We ran r²SCANh on PrLuSe3 (Cmcm) and found that its volume per atom is 26 A^3/atom. In experiments on it, the volume is 25.67 Å³/atom (193 K, diffraction). We ran r²SCAN0 on alpha-boron suboxide and found that its length of lattice vector a is 5.350 angstrom and its length of lattice vector c is 12.236 angstrom. In experiments on B6O (R-3m), a = 5.37, c = 12.31 Å (rhombohedral, hexagonal axes). We ran DFT-r2SCAN on α-cadmium(II) sulfate and found that its calculated band gap Eg is 4.0 eV. When CrVO4-type indium vanadate (at the r2SCAN geometry) is calculated with r²SCAN+DMFT at 600 K, paramagnetic, the calculated band gap Eg is 4.2 eV. We ran vdW-DF3-opt2 on aluminium hydride (R-3c, #167) and found that its length of lattice vector a is 4.406 angstrom and its length of lattice vector c is 11.822 angstrom. When it is measured, a = 4.449, c = 11.804 Å (α). We ran HSE06+D3 on Rb2AgVS4 (Fddd, #70) and found that its formation energy from the elements is -1.1 eV/atom. When zincblende aluminium phosphide (at the r2SCAN geometry) is calculated with r²SCAN with independent particles and r²SCAN's gap, the high-frequency relative permittivity is 7.64. In the lab, AlP (F-43m) shows an electronic permittivity of 7.54. When CaWO4 (I41/a) is calculated with DFT-PBE, the volume per atom is 13 A^3/atom. Measurements on it find a volume of 13.03 Å³/atom (diffraction). We ran vdW-DF2 on BaH2 (Pnma) and found that its volume per atom is 20 A^3/atom. Measurements on it find a volume of 18.54 Å³/atom (diffraction). We ran BLYP on rhombohedral boron carbide and found that its volume per atom is 8 A^3/atom. When monazite-type strontium chromate is calculated with vdW-DF3-opt2, the length of lattice vector a is 6.715 angstrom, the lattice parameter b is 7.375 angstrom, the length of lattice vector c is 8.575 angstrom and the crystallographic angle β is 126.71 deg. In experiments on it, a = 7.065, b = 7.376, c = 6.741 Å (monazite-type, P21/n setting, powder XRD, on the paper's own axes). When iron disilicide (Cmce, #64) is calculated with optB86b-vdW, the vL is 8.44 km/s, the speed of sound (shear) is 5.09 km/s and the θD is 723 K. When FeSi2 (Cmce) is measured, the Debye temperature is 630 K (0 K, calorimetric, heat capacity). We ran DFT-r2SCAN on B1 chromium mononitride (remark: without LO-TO splitting) and found that its highest phonon wavenumber at q = 0 (without LO–TO splitting) is 382 cm-1. Measurements on CrN (Fm-3m) find a highest zone-centre phonon of 403 cm⁻¹ (film, 300 K, far-infrared ellipsometry). We ran DFT-PBE on CaC2-type barium acetylide and found that its calculated band gap Eg is 1.6 eV. When antifluorite Mg2Ge (Fm-3m) is calculated with vdW-DF2, the volume per atom is 23 A^3/atom. When Heusler Cu2MnIn is calculated with DFT-r2SCAN, the μ_spin(Mn) is 3.98 μB. When cubic Laves phase GdFe2 is calculated with PBE0, the total magnetic moment per atom is 1.1 μB per atom. Experimentally, it has a saturation moment per atom of 1.12 μB (C15). When B1 rubidium chloride is calculated with vdW-DF3-opt2, the vL is 3.23 km/s, the speed of sound (shear) is 1.75 km/s and the θD is 167 K. When it is measured, the longitudinal speed of sound is 3.094 km/s (rock salt, 300 K, Hill average from single-crystal stiffnesses, ultrasonic pulse), the transverse speed of sound is 1.662 km/s (rock salt, 300 K, Hill average from single-crystal stiffnesses, ultrasonic pulse) and the Debye temperature is 168 K (NaCl type, calorimetric). We ran PBE0 on Mo5Ge3 (P6_3/mcm, #193) (remark: in its own antiferromagnetic order) and found that its total magnetic moment per atom is 0.0 μB per atom. When galena (lead sulphide) is calculated with rVV10, the Γ-point TO mode frequency is 61.8 cm-1. In the lab, it shows a zone-centre TO phonon of 65 cm⁻¹ (cubic). We ran DFT-PBE on defect chalcopyrite cadmium indium telluride and found that its calculated band gap Eg is 0.8 eV. Experimentally, CdIn2Te4 (I-4) has a band gap of 1.15 eV (293 K, indirect, unpolarized, optical absorption). When NaBaP3O9 (P2_12_12_1, #19) is calculated with DFT-PBE, the formation energy from the elements is -2.4 eV/atom. We ran QSGW on thallium bismuth sulfide (R-3m, #166) (r2SCAN+rVV10 optimized structure) and found that its calculated minimum vertical gap between the valence and conduction bands is 1.07 eV. Experiment gives it a band gap of 0.4 eV. We ran HSEsol on Mg7Si4O14(OH)2 (C2, #5) and found that its bulk modulus B0 is 151 GPa. As measured, Mg1.75SiH0.5O4 (alloy, wadsleyite, Imma) has a bulk modulus of 153 GPa (single crystal, hydrous; K0' fixed at 4, single-crystal X-ray diffraction).